{"formula": "PbZnSSe", "sg": "P4/mmm", "xc": "DFT (PBEsol)", "density of states within about 0.2 eV of the Fermi level [states/eV per atom]": 0.196, "mean Fermi velocity [10⁵ m/s]": 7.740, "shear modulus (Hill average) [GPa]": 29.41, "Young's modulus (Hill average) [GPa]": 76.35, "elastic constant C11 [GPa]": 91.62, "elastic constant C12 [GPa]": 56.22}
{"formula": "AgFeO2", "sg": "R-3m", "xc": "DFT (PBE)", "density of states within about 0.2 eV of the Fermi level [states/eV per atom]": 0.851, "mean Fermi velocity [10⁵ m/s]": 1.156, "spin polarisation near the Fermi level [%]": -91.01, "largest spin moment on one atom [μB]": 0.961}
{"formula": "CaCdGe", "sg": "P-62m", "xc": "DFT-LDA", "density of states within about 0.2 eV of the Fermi level [states/eV per atom]": 0.100}
{"formula": "Si4C3Ge", "sg": "P3m1", "xc": "DFT-LDA", "density of states within about 0.2 eV of the Fermi level [states/eV per atom]": 0.220}
{"formula": "NbSi2", "sg": "P6/mmm", "xc": "DFT (PBEsol)", "density of states within about 0.2 eV of the Fermi level [states/eV per atom]": 0.503, "energy relative to the P6422 structure [meV/atom]": 476.6}
{"formula": "MoReS2Te2", "sg": "P-6m2", "xc": "DFT (PBE)", "density of states within about 0.2 eV of the Fermi level [states/eV per atom]": 0.443}
{"formula": "Pb3ZnS2Te2", "sg": "P4/mmm", "xc": "revTPSS", "density of states within about 0.2 eV of the Fermi level [states/eV per atom]": 0.239}
{"formula": "CaF2-type NiSi2", "xc": "PBE+SOC", "density of states within about 0.2 eV of the Fermi level [states/eV per atom]": 0.296, "mean Fermi velocity [10⁵ m/s]": 6.589}
{"formula": "CsCl-type BeNi", "case": "+1.6% equibiaxial strain in (001), other strain components zero", "xc": "DFT (PBE)", "density of states within about 0.2 eV of the Fermi level [states/eV per atom]": 0.497, "mean Fermi velocity [10⁵ m/s]": 4.502, "energy relative to the unstrained cell [meV/atom]": 5.185, "mean in-plane stress, positive in tension [GPa]": 5.790}
{"formula": "monoclinic Cr3Te4", "case": "biaxially strained by -2% in the (010) plane", "xc": "DFT (PBE)", "density of states within about 0.2 eV of the Fermi level [states/eV per atom]": 0.370, "spin polarisation near the Fermi level [%]": 76.41, "largest spin moment on one atom [μB]": 3.319, "energy relative to the unstrained cell [meV/atom]": 5.504, "mean in-plane stress, positive in tension [GPa]": -1.799, "lab value": "unstrained Cr3Te4 (monoclinic, C2/m): ordered moment 2.68 μB (single crystal, for Cr, 3 K, field-dependent magnetization M(H))"}
{"formula": "BaPd2As2", "sg": "P4/mmm", "xc": "DFT-LDA", "density of states within about 0.2 eV of the Fermi level [states/eV per atom]": 0.435}
{"formula": "ordered CuRuAs0.5Sb0.5", "sg": "P4mm", "xc": "DFT (PBE)", "density of states within about 0.2 eV of the Fermi level [states/eV per atom]": 0.394}
{"formula": "SnGe", "sg": "I-4m2", "xc": "DFT-LDA", "density of states within about 0.2 eV of the Fermi level [states/eV per atom]": 0.421, "mean Fermi velocity [10⁵ m/s]": 12.77}
{"formula": "Sc4GeAlC2", "sg": "P-6m2", "case": "uniaxially strained by +3% along [0001], zero transverse strain", "xc": "DFT-LDA", "density of states within about 0.2 eV of the Fermi level [states/eV per atom]": 0.492}
{"formula": "NaCaNbBiO6", "sg": "F-43m", "xc": "DFT-LDA", "density of states within about 0.2 eV of the Fermi level [states/eV per atom]": 0.173}
{"formula": "Ce3In", "sg": "Pm-3m", "case": "-0.75% biaxial strain in the (110) plane", "xc": "DFT (PBEsol)", "density of states within about 0.2 eV of the Fermi level [states/eV per atom]": 3.281, "mean Fermi velocity [10⁵ m/s]": 1.238, "spin polarisation near the Fermi level [%]": 32.10, "largest spin moment on one atom [μB]": 0.541, "energy relative to the unstrained cell [meV/atom]": 1.393, "mean in-plane stress, positive in tension [GPa]": -0.862}
{"formula": "ordered Zr0.5Ti0.5Pb", "sg": "Pmma", "case": "uniaxially strained by +3% along [100], zero transverse strain", "xc": "LAK", "density of states within about 0.2 eV of the Fermi level [states/eV per atom]": 0.401}
{"formula": "MnFeNi6", "sg": "P4/mmm", "xc": "DFT (PBEsol)", "density of states within about 0.2 eV of the Fermi level [states/eV per atom]": 0.720, "spin polarisation near the Fermi level [%]": -42.38, "largest spin moment on one atom [μB]": 3.232}
{"formula": "Ru3PtPdNi", "sg": "Pmm2", "case": "+2% biaxial strain in the (001) plane, other dimensions held", "xc": "DFT-LDA", "density of states within about 0.2 eV of the Fermi level [states/eV per atom]": 1.588}
{"formula": "Ni4Si3Ge", "sg": "Pm", "xc": "DFT (PBEsol)", "density of states within about 0.2 eV of the Fermi level [states/eV per atom]": 0.274}
{"formula": "Pt2MnGa", "sg": "Fm-3m", "case": "cell parameters taken from Co2MnGa", "xc": "DFT (PBEsol)", "density of states within about 0.2 eV of the Fermi level [states/eV per atom]": 0.621, "mean Fermi velocity [10⁵ m/s]": 4.445, "spin polarisation near the Fermi level [%]": -38.69, "elastic constant C11 [GPa]": 440.4, "elastic constant C12 [GPa]": 669.5, "elastic constant C44 [GPa]": 240.9}
{"formula": "Cd3In", "sg": "Pm-3m", "xc": "DFT (PBE)", "density of states within about 0.2 eV of the Fermi level [states/eV per atom]": 0.333, "mean Fermi velocity [10⁵ m/s]": 14.66}
{"formula": "ThCo2", "sg": "P6/mmm", "xc": "rVV10", "remark": "doubtful: the average over energy may be far from the value at the Fermi level itself, and can even change the other way", "density of states within about 0.2 eV of the Fermi level [states/eV per atom]": 1.332}
{"formula": "GeHfCSn", "sg": "P3m1", "xc": "PBEsol+SOC", "density of states within about 0.2 eV of the Fermi level [states/eV per atom]": 0.479, "mean Fermi velocity [10⁵ m/s]": 3.719}